Simulation summary

| Formula | Space group | Case | Functional | Remark | Result |
|---|---|---|---|---|---|
| Th4PdAu | I422 | - | DFT (r2SCAN) | - | shear modulus 23 GPa; elastic modulus 64 GPa |
| BaYO2 | R-3m | (0001) surface | r²SCAN+rVV10 | - | surface energy σ 0.82 J m⁻² |
| Ta6NiRh (100) | Pm-3 | without spin polarization | DFT (r2SCAN) | - | surface energy σ 2.90 J m⁻² |
| Pt2PbSb | Pmmn | - | DFT (r2SCAN) | - | theoretical band-gap energy 0.00 eV |
| LaDyAl2O6 | Pmn21 | (010) surface | DFT (r2SCAN) | 4f levels left out | ionisation energy 6.02 eV |
| Li5AlTe4 | P21/m | - | DFT (r2SCAN) | - | atomic volume 25.0 A^3/atom |
| orthorhombic lutetium tungstate | - | - | hybrid DFT (HSE06) | - | theoretical smallest valence-to-conduction band separation at the same k-point 6.29 eV |
| La2Au | Pnma | - | DFT (r2SCAN) | - | atomic volume 30.7 A^3/atom |
| HfIn2SiTe | P4/nmm | - | r²SCAN+rVV10 | - | magnetic moment 0.00 Bohr magnetons per atom |
| ordered Mg0.5Cd0.5InI3 | P21/m | - | r²SCAN+rVV10 | - | atomic volume 35.6 A^3/atom |
| Nd5AgCdBi | Fmmm | - | DFT (PBEsol) | - | bulk modulus 51 GPa |
| La12BiMg6Pt4IrO36 | P-1 | - | HSEsol | - | magnetic moment 0.00 Bohr magnetons per atom |
| CuCd2GaTe4 | I-42m | - | hybrid DFT (HSE06) | - | theoretical smallest valence-to-conduction band separation at the same k-point 1.33 eV; bandgap calculated with spin–orbit coupling (SOC) 1.06 eV |
| wülfingite (zinc dihydroxide) | - | - | hybrid DFT (HSE06) | - | theoretical band-gap energy 4.99 eV |
| distrontium silicate | Pnma | - | an estimate of Ce³⁺'s light (r²SCAN+U ΔSCF and a learned potential's force constants) | - | estimated Stokes shift for trivalent cerium 0.49 eV; estimated PL linewidth of each Ce(III) doublet component at T = 300 K 289 meV |
| Mo5Ge3 | I4/mcm | - | DFT (r2SCAN) | - | magnetic moment 0.00 Bohr magnetons per atom |